SrTaNO2 [Pmm2] by r²SCAN (remark: doubtful: it includes the strain energy of another functional's geometry) -> energy relative to the I4/mcm structure 17.20 meV/atom
MgCdIn4Se8 [F-43m] by r²SCAN -> mean electron mass 0.09 electron masses
Cd2BVO6 [R3] by GW (G0W0 from PBE) -> calculated smallest direct gap 4.255 eV
TiO2 [Fm-3m], constrained to the ZrO2 lattice by PBE -> hole mass (harmonic mean over directions) 0.571 m_e [measured: unstrained TiO2 (anatase, I41/amd): hole mass = 0.8 m_e]
MnTi2SnO6 [R3], -1% biaxial strain in the (0001) plane by CHGNet 0.3.0 (machine-learned potential) -> volume 11.8 Å³ per atom
Fe2CoNi [P2/m], ε_biax = -1.6% in the (100) plane by EAM (force field) -> volume 11.2 Å³ per atom
Ba2PSbS6 [Fm-3m] by LDA -> energy of formation -1.01 eV per atom
AlTaO4 [C2/m], -3.6% biaxial strain in (001), no Poisson relaxation by PBE -> mean electron mass 1.12 electron masses
CsAuAgCl3 [Ama2] by PET-MAD-S 1.6 (machine-learned potential) -> volume 30.4 Å³ per atom
omega-phase Nb by GFN1-xTB (tight binding) -> lowest optical phonon at the zone centre (negative if imaginary) -115.9 cm⁻¹
HfNb2TiO8 [Cmm2] by PBEsol -> longest distance from Nb to its first shell of neighbours 2.032 Å
Hf3Ta5Si8 [Pm] by SCAN (remark: doubtful: it includes the strain energy of another functional's geometry) -> energy of formation -0.49 eV per atom
RbAu [Pm-3m] by PET-OMat-S (machine-learned potential) -> volume 37.0 Å³ per atom [measured: volume = 34.41 Å³/atom (293 K, diffraction)]
GaAl5P3As3 [P3m1], +2% biaxial strain in (0001), no Poisson relaxation by GFN1-xTB (tight binding) -> energy relative to the unstrained cell 8.390 meV/atom, mean in-plane stress, positive in tension 2.913 GPa
La2YLuO6 [P3m1], +1% uniaxial strain along [0001] by HSE06@PBE -> calculated band gap 6.00 eV
PdPtSn8 [C222], uniaxial strain ∥ [100]: +1.5% by LAK -> volume 26.4 Å³ per atom
GaAlP2 [P-4m2] by PBE -> lattice constant a 3.896 Å, lattice constant c 5.503 Å, density 3.153 g/cm³, mean distance to the nearest neighbour 2.383 Å, shortest distance from Ga to its first shell of neighbours 2.389 Å, longest distance from Ga to its first shell of neighbours 2.389 Å
ZrTaTi2Si4 [Pmm2], under an applied pressure of 6 GPa by PBEsol -> lattice constant a 3.599 Å, lattice constant b 7.507 Å, lattice constant c 4.370 Å, density 6.754 g/cm³, mean distance to the nearest neighbour 2.570 Å, shortest distance from Ta to its first shell of neighbours 2.655 Å
CuAu-ordered InGaP2 [P-4m2] by MACE-MPA-0 (machine-learned potential) -> lowest optical phonon at the zone centre (negative if imaginary) 80.46 cm⁻¹
MnCoAgSn [F-43m] by LDA -> volume 14.5 Å³ per atom
ScAlO3 [Cm] by PBE -> mean electronic relative permittivity 4.023, long-wavelength refractive index (mean over directions) 2.006
ScSi2TaO8 [I-4m2], ε_biax = -0.75% in the (110) plane by r2SCANh -> calculated band gap 5.09 eV
Co4InTl [P-6m2], under an applied pressure of 4 GPa by LDA -> net moment 0.60 μB per atom
Al7P3As2Sb2 [R3m], -4.5% biaxial strain in (0001), no Poisson relaxation by r²SCAN -> mean distance to the nearest neighbour 2.376 Å, shortest distance from P to its first shell of neighbours 2.324 Å, longest distance from P to its first shell of neighbours 2.354 Å